Computed values

| formula | space group | case | experiment | method | remark | result |
|---|---|---|---|---|---|---|
| ordered MgSe0.4Te0.6 | C2/m | neutral Te vacancy (site 2 of 2), 40-atom host supercell | - | PBE0 | doubtful | calculated largest Eg near the Fermi energy 1.207 eV; total spin magnetic moment of the cell 0.000 μ_B |
| argutite (GeO2) | - | - | band gap 4.68 eV (rutile, 10 K, optical absorption) | HSE06@PBE | - | calculated largest Eg near the Fermi energy 3.322 eV; calculated electronic gap between occupied and empty levels 3.322 eV |
| ordered Ba0.5Ca1.5ZnN2 | Amm2 | substitutional C impurity at the N site (site 2 of 4), substitution level 1/12 | - | HSE03 | - | calculated largest Eg near the Fermi energy 0.643 eV; calculated electronic gap between occupied and empty levels 0.000 eV; total spin magnetic moment of the cell 1 μ_B; largest single-site spin moment (m_max) 0.195 μ_B |
| HfSi3O8 | C2/m | substitutional N impurity at the O site (site 1 of 3), with 12.5% nitrogen | - | DFT (PBEsol) | - | calculated largest Eg near the Fermi energy 1.956 eV; calculated electronic gap between occupied and empty levels 0.714 eV |
| ordered GeS0.5Te0.5 | Pm | - | - | HSEsol | - | calculated largest Eg near the Fermi energy 0.672 eV; calculated electronic gap between occupied and empty levels 0.672 eV |
| ordered ZnS0.25Se0.25Te0.5 | Amm2 | neutral Te vacancy, 32-atom host supercell | - | HSE06@PBE | - | calculated largest Eg near the Fermi energy 1.834 eV; calculated electronic gap between occupied and empty levels 1.834 eV |
| Hf3ZrO8 | Pmm2 | Sc substituting for Hf (site 2 of 2), 1 in 6 | - | DFT (PBEsol) | - | calculated largest Eg near the Fermi energy 4.385 eV; calculated electronic gap between occupied and empty levels 0.000 eV |
| SnZnMgSe4 | I-4 | substitutional Ga impurity at the Mg site, substitution level 1/5 | - | DFT (PBEsol) | - | calculated largest Eg near the Fermi energy 0.852 eV; calculated electronic gap between occupied and empty levels 0.000 eV |